[HISS] (100) tetragonal La5GaSe4 surface in I4/m, slab thickness = 14.4 Å: theoretical bandgap = 0.0 eV
[HISS] (010) orthorhombic RbSnCl3 surface in Amm2, slab thickness = 19.0 Å (remark: doubtful: the cells may differ in a second way, such as a distortion that only some of them made, so their differences needn't come from the stated change): theoretical bandgap = 2.8 eV
[GGA-PBEsol] orthorhombic Co2InAg3Cu4 in Amm2: theoretical bandgap = 0.0 eV
[GGA-PBEsol] Sc4Bi2O in I4/mmm, (100) surface, 6.4 Å film: theoretical bandgap = 0.0 eV
[HSE06] tetragonal W3S2 in I4/mmm: theoretical bandgap = 0.0 eV
[GGA-PBEsol] monoclinic Ge10Sn3SiC2 in Cm: theoretical bandgap = 0.0 eV
[HSE06] ZrIr2 in I41/amd: theoretical bandgap = 0.0 eV [experimental value: ZrIr2 (Fd-3m): band gap 0 eV (a metal, no gap)]
[r²SCAN] trigonal Na2Ba6PN in P-3m1: theoretical bandgap = 0.0 eV
[HSE06] tetragonal WRuNi2 in P4/mmm: theoretical bandgap = 0.0 eV
[HSE06] SrAl2Te4, (100) film, ~12 Å thick, indexed on the ordered crystal's axes, outermost Te replaced by Se: theoretical bandgap = 2.7 eV
[vdW-DF3-opt2] Mg3RhCu2In3, (10-10) film, about 13 Å thick (on the ordered crystal's own axes): theoretical bandgap = 0.0 eV
[HSE06] (001) cubic WRu12 surface in Im-3, slab thickness = 10.7 Å: theoretical bandgap = 0.0 eV
[HSE06] ZrPd3 in I4/mmm: theoretical bandgap = 0.0 eV
[r²SCAN] (10-10) beta1-K2UF6 surface, slab thickness = 5.7 Å: theoretical bandgap = 0.6 eV
[rev-vdW-DF2] tetragonal ordered Sn0.5Ge0.5O2 in I41md: theoretical bandgap = 1.4 eV
[LDA] Nb5Pd4As4, (110) film, about 7 Å thick: theoretical bandgap = 0.0 eV
[r2SCAN+SOC] (001) TiNiSi-type LaPdSn surface, slab thickness = 11.9 Å: theoretical bandgap = 0.0 eV
[vdW-DF-cx] (110) orthorhombic Ba2PN3 surface in Cmcm, slab thickness = 16.4 Å: theoretical bandgap = 0.6 eV
[HSE06] (10-10) trigonal ScAl5N6 surface in P31m, slab thickness = 9.6 Å: theoretical bandgap = 4.2 eV
[HSE03] (100) tetragonal SrCu2SiS4 surface in I-42m, slab thickness = 6.1 Å: theoretical bandgap = 2.3 eV [experimental value: bulk SrCu2SiS4 (P3121): band gap 3.04 eV (powder, 295 K, diffuse reflectance)]
[r²SCAN] (110) tetragonal CoNi5Cu4 surface in P4/mmm, slab thickness = 7.0 Å: theoretical bandgap = 0.0 eV
[r2SCAN+SOC] (001) orthorhombic Ta3Al surface in Cmcm, slab thickness = 4.7 Å: theoretical bandgap = 0.0 eV [experimental value: bulk Ta3Al (phase not stated): band gap 0 eV (metallic, no gap)]
[r2SCAN+rVV10] Ba2PoMnO6 in Fm-3m (remark: not the ground state): theoretical bandgap = 1.0 eV
[HISS] (100) orthorhombic MgZn2S3 surface in Cmc21, slab thickness = 5.8 Å: theoretical bandgap = 4.7 eV
[GGA-PBEsol] (10-10) rhombohedral SrThCl6 surface in R-3, slab thickness = 7.8 Å: theoretical bandgap = 4.1 eV
[HISS] (010) monoclinic Ga2AlBAs4 surface in Cm, slab thickness = 9.6 Å: theoretical bandgap = 1.5 eV
[HSE06] EuHgPb in P63mc, (10-10) surface, 17.2 Å film: theoretical bandgap = 0.0 eV
[HSE06] (11-20) rhombohedral MgHfSn2 surface in R-3m, slab thickness = 8.3 Å: theoretical bandgap = 0.0 eV
[GGA-PBEsol] hexagonal V3S4 in P63/m: theoretical bandgap = 0.0 eV
[HSE06] (100) orthorhombic Mg2In5Bi surface in Pbam, slab thickness = 10.2 Å: theoretical bandgap = 0.0 eV
[HSE06] BaSrZn2Sn2 in P-3m1, (11-20) surface, 6.9 Å film: theoretical bandgap = 0.0 eV
[GGA-PBEsol] (11-20) rhombohedral RuIrNi2Al4 surface in R-3m, slab thickness = 6.2 Å: theoretical bandgap = 0.0 eV